Calculated properties

With HSE06 hybrid DFT, we obtain for Co1 Pd3 Si8 (space group No. 65) a lowest optical phonon at the zone centre (negative if imaginary) of 33.09 cm⁻¹.

Calculations on In3GaN4 (space group I-42m) with DFT (PBEsol) yield a volume of 14 Å³ per atom.

Calculations on Hf2 Si6 Ti1 (space group No. 21) with SevenNet-0 (machine-learned potential) yield a lowest optical phonon at the zone centre (negative if imaginary) of 87.97 cm⁻¹.

Calculations on In1 O4 Sc1 Zn1 (space group No. 160) with DD-r2SCANH yield a calculated band gap of 4.1 eV.

With optB88-vdW, we obtain for AuSBr (space group P-1) a volume of 26 Å³ per atom.

With DFT (PBEsol), we obtain for O8 Sb2 Sc1 Y1 (space group No. 119) a calculated band gap of 2.3 eV.

Calculations on zinc-blende GaN (space group F-43m) (at 12 GPa) with TASK yield a calculated band gap of 3.1 eV. Experiment gives GaN (zinc-blende, F-43m) at ambient pressure a band gap of 3.27 eV (approximate value).

Calculations on Ga2 In1 Lu1 N4 (space group No. 156) with DFT (PBEsol) yield a bulk modulus of 149 GPa.

Calculations on Cd2HgS3 (space group P63mc) with evGW0@r2SCAN yield a calculated smallest direct gap of 1.331 eV.

With PET-OMat-S (machine-learned potential), we obtain for Ba2 Bi2 Cd1 (space group No. 36) a lowest optical phonon at the zone centre (negative if imaginary) of 36.56 cm⁻¹.

Calculations on PbAg2S2 (space group P-3m1) with DFT (PBEsol) yield a shear modulus (Hill average) of 21.65 GPa, a Young's modulus (Hill average) of 58.94 GPa, an elastic constant C11 of 99.68 GPa, an elastic constant C12 of 58.29 GPa and an elastic constant C13 of 55.41 GPa.

Calculations on C3 Nb1 Ti1 W1 (space group No. 38) with HSE06 hybrid DFT yield a calculated band gap of 0.0 eV.

Calculations on B1 N1 (space group No. 187) (at 3 GPa) with r2SCAN+rVV10 (remark: without LO-TO splitting) yield a highest zone-center phonon of 1382 cm⁻¹. In the lab, B1 N1 (hexagonal, AA' stacking, P63/mmc) at ambient pressure shows a highest zone-centre phonon of 1366 cm⁻¹ (Raman spectroscopy).

Calculations on In2AlAs3 (space group Cm) with DFT (PBEsol) yield a lowest optical phonon at the zone centre (negative if imaginary) of 13.45 cm⁻¹.

With DFT (PBEsol), we obtain for VFeO3 (space group R3c) (remark: doubtful) a density of states within about 0.4 eV of the Fermi level of 0.592 states/eV per atom, a spin polarisation near the Fermi level of -89.38 %, a shear modulus (Hill average) of 54.02 GPa, a Young's modulus (Hill average) of 149.8 GPa, a largest spin moment on one atom of 3.477 μB and an energy of mixing from Fe2O3 and V2O3 in the R-3c structure of -20.88 meV/atom.

Calculations on YAgOSe (space group R-3m) with DSH+SOC yield a calculated smallest direct gap of 1.971 eV.

Calculations on ZrCuSi2 (space group P4/nmm) with r2SCAN+rVV10 yield a density of states within about 0.2 eV of the Fermi level of 0.388 states/eV per atom.

With r2SCAN meta-GGA, we obtain for SrCa3Mg6Ga2 (space group R3m) a lattice constant a of 6.067 Å, a lattice constant c of 29.86 Å, a density of 2.581 g/cm³ and a mean distance to the nearest neighbour of 3.185 Å.

With HSEsol, we obtain for Fe2Zn2Ge (space group P-3m1) a calculated band gap of 0.0 eV.

Calculations on Mg3 O8 V2 (space group No. 64) (+0.5% (001) biaxial strain) with HSE06 hybrid DFT yield a volume of 11 Å³ per atom.

Calculations on Hf1 Se2 Te2 V1 (space group No. 10) (fixed HfZrSe2Te2 cell) with HSE06+D3(BJ) yield a magnetic moment of 0.2 μB per atom.

With HSEsol+SOC, we obtain for In3AlN2As2 (space group C2) a volume of 19 Å³ per atom.

With DFT (PBEsol), we obtain for Pt1 Rh1 Ti1 V1 (space group No. 47) a density of states within about 0.4 eV of the Fermi level of 1.074 states/eV per atom, a highest zone-centre vibration of the computed cell of 292.8 cm⁻¹ and an energy of mixing from V2RhPt and Ti2RhPt in the P4/mmm structure of 22.69 meV/atom.

With DFT (PBEsol), we obtain for Al1 Ga2 V3 Zn6 (space group No. 12) a longitudinal speed of sound in a polycrystal of 5.869 km/s, a transverse speed of sound in a polycrystal of 3.440 km/s and an elastic Debye temperature of 476.8 K.